{"formula": "orthorhombic LaPtAl", "sg": "Pnma", "xc": "r²SCAN", "average energy of a set of vacancies [eV]": 1.35}
{"formula": "ScHf2TaC4", "sg": "R-3m", "case": "(01-18) surface", "xc": "r²SCAN", "surface formation energy [J m⁻²]": 1.7}
{"formula": "rhombohedral Sn4Se3S", "sg": "R3m", "expt.": "Sn4Se3S (alloy, Pnma): band gap = 0.99 eV (77 K)", "xc": "HSE06", "calculated energy band gap [eV]": 0.6}
{"formula": "orthorhombic MnAu3Sn4", "sg": "Cmce", "xc": "r²SCAN", "magnetic moment per atom [Bohr magnetons per atom]": 0.0}
{"formula": "W3Al", "sg": "P4/nmm", "case": "(001) surface", "xc": "r²SCAN", "remark": "on (001), with the saddle 0.06 eV below the gas", "kinetic barrier to dissociative adsorption of H2O gas with the r2SCAN meta-GGA [eV]": 0.00}
{"formula": "trigonal CsZr2As3", "sg": "P-3m1", "xc": "HSE06", "calculated energy band gap [eV]": 0.0}
{"formula": "trigonal AlSiC2", "sg": "P-3m1", "xc": "r²SCAN", "ε_elec from r2SCAN": 6.97}
{"formula": "orthorhombic BaIn2Te4", "sg": "Cccm", "xc": "r2SCAN+rVV10", "calculated energy band gap [eV]": 1.2}
{"formula": "(310) B2 nickel beryllide surface", "case": "NM calculation", "xc": "r²SCAN", "work function [eV]": 4.4}
{"formula": "monoclinic NaPtAsS2", "sg": "P2_1", "xc": "r²SCAN", "energy of the lowest opposite-spin conduction state above the conduction band minimum [eV]": 0.00, "energy of the next band above the CBM at the same k-point, relative to the CBM [eV]": 1.05, "minimum VB1–VB2 splitting over states near the VBM [eV]": 0.00, "hole effective mass in the lightest direction [m₀]": 0.76, "hole effective mass in the heaviest direction [m₀]": 3.97, "magnitude of the exchange splitting of the valence band edge [eV]": 0.00}
{"formula": "orthorhombic Hf15Ti7RuWO48", "sg": "Cmm2", "xc": "r2SCANh", "atomic volume [Å³ per atom]": 12}
{"formula": "CrB-type nickel monoboride", "case": "H_i center", "xc": "r²SCAN", "Eb of one added H atom [eV]": -1.57, "relaxation volume Ω_rel of an interstitial hydrogen atom [Å^3]": 3.5, "change in total cell magnetisation on addition of one hydrogen atom [μ_B]": 0.00}
{"formula": "rhombohedral AgMo7Te3Se11", "sg": "R3", "xc": "r2SCAN+rVV10", "Wulff-averaged surface energy [J m⁻²]": 0.46, "proportion of the equilibrium particle surface occupied by the dominant facet type [%]": 57, "ECS flatness": 3.42, "elongation of the Wulff shape": 1, "Wadell sphericity of the Wulff polyhedron": 0.73, "formation energy of a 5 nm nanoparticle [eV per atom]": -0.416}
{"formula": "monoclinic LiN3 (lithium azide)", "sg": "C2/m", "xc": "r²SCAN", "self-trapping energy EST of a hole [eV]": 0.58, "depth of the in-gap state of the self-trapped hole [eV]": 1.89}
{"formula": "monoclinic Bi(TeO3)I", "sg": "P2_1/c", "xc": "r2SCAN+D4", "volumetric mass density [g/cm3]": 6.71, "energy relative to competing phases [meV atom⁻¹]": -8}
{"formula": "trigonal Li13InNb14O28", "sg": "P3", "xc": "r²SCAN", "largest atomic magnetic moment [μ_B]": 0.93, "magnetisation μ0M [T]": 0.04, "energy gain of the FM state over the most stable alternative spin configuration [meV per magnetic atom]": 2}
{"formula": "monoclinic HfVO5", "sg": "P2/c", "xc": "r2SCAN+U", "E_f [eV per atom]": -2.6}
{"formula": "tetragonal MnAlGe (manganese aluminum germanide)", "sg": "P4mm", "expt.": "MnAlGe (tetragonal, P4/nmm): density = 5.65 g/cm³", "xc": "r²SCAN", "volumetric mass density [g/cm3]": 5.63, "energy relative to competing phases [meV atom⁻¹]": 96, "cohesive energy per atom [eV per atom]": 3.69, "D(EF) [per eV per atom]": 0.28}
{"formula": "triclinic ScRu2OsAlSi3", "sg": "P-1", "xc": "r²SCAN", "magnetic moment per atom [Bohr magnetons per atom]": 0.0}
{"formula": "(131) monoclinic Al2W3N6 surface", "sg": "Cm", "xc": "r²SCAN", "surface formation energy [J m⁻²]": 1.7}
{"formula": "Ca2SbI", "sg": "R-3m", "xc": "HSE06 with spin-orbit coupling where it matters, at 300 K", "valence-band DOS effective mass md* from HSE06 [m₀]": 0.61}
{"formula": "tetragonal TaW2Ge", "sg": "P4/nmm", "xc": "PBEsol", "magnetic moment per atom [Bohr magnetons per atom]": 0.0}
{"formula": "monoclinic Cs2K2Ge4Ta2O15", "sg": "C2", "xc": "r²SCAN", "G-modulus [GPa]": 25, "Young's modulus E [GPa]": 64}
{"formula": "calcite-type scandium orthoborate", "xc": "r²SCAN", "calculated minimum direct band gap [eV]": 4.81}
{"formula": "monoclinic Cu3O4", "sg": "C2/m", "xc": "r2SCAN+U+rVV10", "G-modulus [GPa]": 35, "Young's modulus E [GPa]": 97}
{"formula": "In3Al11O18", "sg": "R32", "xc": "r2SCAN+rVV10", "volumetric mass density [g/cm3]": 4.11, "energy relative to competing phases [meV atom⁻¹]": 73, "cohesive energy per atom [eV per atom]": 6.11}
{"formula": "Mg4Al6O12Te", "sg": "I-43m", "xc": "r²SCAN", "atomic volume [Å³ per atom]": 14}
{"formula": "(001) orthorhombic GaTi2VO8 surface", "sg": "Cmce", "case": "against: Si", "xc": "HSE06, as a correction to r2SCAN+rVV10", "IP (HSE06) [eV]": 8.36, "HSE06 electron affinity [eV]": 5.93}
{"formula": "Co2NiGe3", "sg": "Pnma", "xc": "r²SCAN", "D(EF) [per eV per atom]": 0.33}
{"formula": "(001) triclinic Ca8AlV3O16 surface", "sg": "P-1", "case": "on: anion", "xc": "r2SCAN+U", "energy of adsorption Ead of H bound to an anion [eV]": -0.79}
{"formula": "cubic Hf13Mo3N16", "sg": "Pm-3m", "xc": "r²SCAN", "volumetric mass density [g/cm3]": 12.94, "energy relative to competing phases [meV atom⁻¹]": 139, "cohesive energy per atom [eV per atom]": 7.09, "D(EF) [per eV per atom]": 0.26}
{"formula": "orthorhombic Y8Zr4Co5Al", "sg": "Immm", "xc": "r²SCAN", "volumetric mass density [g/cm3]": 5.66, "energy relative to competing phases [meV atom⁻¹]": 84, "cohesive energy per atom [eV per atom]": 4.74, "D(EF) [per eV per atom]": 0.74}